First-principles data

Formula, Symmetry, System, Functional, Remark, Result, experimental value
scandium nickel gallium germanide (Sc3NiGa3Ge2), P-62m, "(10-10)-oriented surface, 17.2 Å film", HSEsol, doubtful: it includes the strain energy of another functional's geometry, surface energy 1.14 J/m², -
Mg2SeI2, P-3m1, "sheet, 1 layer", PBEsol+D3(BJ), -, electron affinity 3.64 eV, -
intermetallic Mg4Sc5Rh, P4/mmm, -, GGA-PBEsol, -, computed band gap 0.00 eV, -
calcium cadmium arsenide (Ca2CdAs2), Cmc21, -, r²SCAN, -, lattice constant a 4.308 Å; lattice constant b 16.42 Å; lattice constant c 7.208 Å, "a = 4.316, b = 16.506, c = 7.142 Å (296 K, diffraction, on the paper's own axes)"
intermetallic Ta2MoGa, P4/mmm, "(110)-oriented surface, 9.4 Å film", HSE, -, density of states within about 0.2 eV of the Fermi level 0.539 states/eV per atom, -
Zr5Ga2C3, C2/m, "Al substituting for Ga, 1 in 6", GGA-PBEsol, doubtful: it relaxed to a cell whose proportions differ from the given one's by over 8%, density of states within about 0.4 eV of the Fermi level 0.347 states/eV per atom, -
Sr6S5Se, C2/m, "(010)-oriented surface, 12.7 Å film", GGA-PBEsol, -, surface energy 0.91 J/m², -
SrHfZr2N4, R3m, "neutral Sr vacancy, 32-atom cell", r2SCAN+SOC, -, density of states within about 0.4 eV of the Fermi level 0.212 states/eV per atom, -
HfRhNiSn, F-43m, -, r²SCAN, -, lattice constant a 6.360 Å, -
intermetallic Au6Cu5In, P2/m, -, r²SCAN, -, energy of formation -0.07 eV per atom, -
M-type GdTaO4, C2/c, "O-site P (PO) (3-fold site), 1 in 16", r²SCAN, -, net spin moment of the cell 29 μB; largest spin moment on one atom 6.798 μB, -
intermetallic Co5Ni, P-62m, "(10-10)-oriented surface, 14.8 Å film", r2SCAN+rVV10, -, net moment 1.65 μB per atom, -
intermetallic Sr2Ga3, Fdd2, "(100)-oriented surface, 7.8 Å film", SG4, doubtful: it includes the strain energy of another functional's geometry, surface energy 0.75 J/m², -
LiLa2FeO6, R-3, "Cd substituting for Li, 1 in 4", r2SCAN+rVV10, not the ground state, computed widest gap near the Fermi level 1.221 eV; computed gap between filled and empty levels 0.000 eV, -
intermetallic FeGa4Al, I4/mcm, -, GGA-PBEsol, -, lattice constant a 6.211 Å; lattice constant c 9.492 Å, -
zirconium niobium antimonide (ZrNbSb), I4/mmm, "(001)-oriented surface, 22.3 Å film", r²SCAN, -, mean distance to the nearest neighbour 2.920 Å; distance between the film's outermost nuclei 19.51 Å; shortest distance between two atoms 2.911 Å, -
Hf3ZrC2N2, R3m, "C-site O (OC) (next to 3 Hf and 3 Zr), 1 in 8", SevenNet-l3i5 (machine-learned potential), -, substitution energy -2.87 eV, -
Ca2Ag3In2, C2/m, "(001) surface, 6.5 Å film", GGA-PBEsol, doubtful, density of states within about 0.2 eV of the Fermi level 0.446 states/eV per atom, -
intermetallic Pt8Cu, I4/mmm, -, EAM (force field), -, volume 14.5 Å³ per atom, -
ScTaS4, P2/m, "Bi substituting for S (next to 2 Sc and 1 Ta), 1 in 16", HSE06+D3(BJ), -, computed widest gap near the Fermi level 0.383 eV; computed gap between filled and empty levels 0.000 eV, -
Al4P2AsSb, I-4, -, r²SCAN, -, computed widest gap near the Fermi level 1.520 eV; computed gap between filled and empty levels 1.520 eV, -
ZrTeHI, -, "Te-site Sb (SbTe) in a sheet, 1 in 9", GAM, -, net spin moment of the cell 1 μB; largest spin moment on one atom 0.146 μB, -
NbTi2SiC4, P3m1, "(11-20)-oriented surface, 6.5 Å film", r2SCAN+SOC, -, work function 3.52 eV, -
intermetallic La3AuAg3, Imm2, "(010)-oriented surface, 9.4 Å film", PET-OMat-S (machine-learned potential), -, surface energy 0.79 J/m², -